ordered Hf<sub>0.5</sub>Zr<sub>0.5</sub>N (P4/mmm, #123), substitutional As on the N site (next to 2 Hf and 4 Zr), 1 in 16 | DFT (PBE) | density of states within about 0.4 eV of the Fermi energy: 0.301 states/eV per atom
cubic SrHfO3 (Pm-3m), V substituting for Hf, 1 in 8 | DFT (r2SCAN) | net spin magnetic moment per cell: 1 μ_B | largest atomic spin magnetic moment: 0.996 μ_B
wurtzite SiC, neutral Si on the C site, under +1.5% of biaxial strain in the (0001) plane, 36-atom cell | DFT (PBE) | average outward displacement of the defect's nearest neighbors: 0.251 Å | maximum atomic displacement in the host lattice: 0.263 Å
umangite (Cu<sub>3</sub>Se<sub>2</sub>) | revPBE (remark: doubtful: the average over energy may be far from the value at the Fermi level itself, and can even change the other way) | density of states within about 0.4 eV of the Fermi energy: 0.557 states/eV per atom
α-CsSO<sub>2</sub>F (010) (Pnma, #62), 12.6 Å film | hybrid DFT (HSE06) | calculated band gap: 5.86 eV
IrSi (iridium silicide) (P2<sub>1</sub>3, #198) | DFT (r2SCAN) | V/N: 13.3 A^3/atom [lab value: IrSi (Pnma): volume 13.99 Å³/atom (diffraction)]
α-SnSe, two-dimensional crystal, 1 layer | rev-vdW-DF2 | average nearest-neighbour interatomic distance: 2.723 Å | thickness d from the bottommost to the topmost atom: 2.803 Å | lattice parameter a: 4.264 Å | lattice parameter b: 4.354 Å
ZnWO<sub>4</sub> (zinc tungsten oxide) (P2/c, #13), (010)-oriented surface, 11.4 Å film | HSE06@PBE | electron affinity: 3.57 eV